r²SCAN run on zinc-blende CdTe (F-43m), +0.75% shear strain between [110] and [001] finished: energy relative to the unstrained cell = 0.120 meV/atom, shear stress = 0.150 GPa
SevenNet-0 (machine-learned potential) run on hexagonal delafossite ScCuO2, -2% uniaxial strain along [1-100] finished: volume = 12.9 Å³/atom; vs experiment: unstrained ScCuO2 (P63/mmc): volume = 12.79 Å³/atom (250 K, diffraction)
r2SCAN+rVV10 run on monoclinic mercury lead tin telluride HgPb3Sn2Te6 (C2/m, monoclinic) (remark: doubtful: it includes the strain energy of another functional's geometry) finished: formation energy = -0.33 eV/atom
GGA-PBEsol run on trigonal Mn-Fe compound Mn2Fe7 (P-31m, trigonal) (remark: not the ground state; doubtful) finished: formation energy = 0.04 eV/atom